| crystal | space group | case | expt. | functional | remark | result |
|---|---|---|---|---|---|---|
| Sr2ScLaIr intermetallic | P4/mmm, No. 123 | - | - | r2SCAN-L | - | density of states N(E) averaged over approximately EF ± 0.2 eV 1.377 states/eV per atom |
| ZnLiPSe4 | I-4, No. 82 | - | - | r2SCAN | - | reciprocal of the direction-averaged inverse hole effective mass 0.804 m₀ |
| ordered Ga0.25In0.75As | Pmn21, No. 31 | - | Ga0.25In0.75As (alloy, F-43m): band gap = 0.57 eV (12 K, band-to-band photoluminescence peak) | HSE03 | - | calculated E_gap 0.4 eV |
| barium indium oxide Ba2In2O5 | I-42m, No. 121 | - | Ba2In2O5 (Ima2): optical gap = 2.94 eV (at an unstated temperature, by diffuse reflectance spectroscopy, on a polycrystal) | DSH | - | calculated E_gap 4.3 eV |
| KGeAs | P3m1 | - | - | sX-LDA | - | calculated lowest direct band-gap energy E_dir 0.521 eV |
| YLaTe2N6 | Amm2, No. 38 | - | - | r2SCAN+rVV10 | - | density of states N(E) averaged over approximately EF ± 0.2 eV 0.167 states/eV per atom |
| HfZrSnSe6 | R3 | - | - | BEEF-vdW | - | formation energy per atom -0.9 eV atom⁻¹ |
| barium strontium hafnium oxide Ba2SrHf2O7 | I4/mmm, No. 139 | - | - | r2SCAN | - | average electron effective mass 0.80 m₀ |
| Fe8Ga intermetallic | I4/mmm, No. 139 | - | - | LDA | doubtful: it includes the strain energy of another functional's geometry | formation energy per atom 0.0 eV atom⁻¹ |
| HfNi6Al | P-6m2 | on the lattice of HfNi6Sn | - | PBEsol | - | e-ph resistivity at 300 K (I ∥ ab) 42.73 uOhm cm; c-axis resistivity due to electron-phonon scattering at 300 K 20.62 uOhm cm; dimensionless electron–phonon coupling λel-ph 0.222; electronic mean free path at T = 300 K 8.955 nm |
| AgAu | P4/nmm | - | Ag0.5Au0.5 (alloy, Fm-3m): formation enthalpy = -0.95 kcal/mol (solid solution) | LAK | - | formation energy per atom 0.0 eV atom⁻¹ |
| ordered BeSe0.4Te0.6 | I-4m2, No. 119 | at 6 GPa | - | HSE06 | - | atomic volume 19 Å3/atom |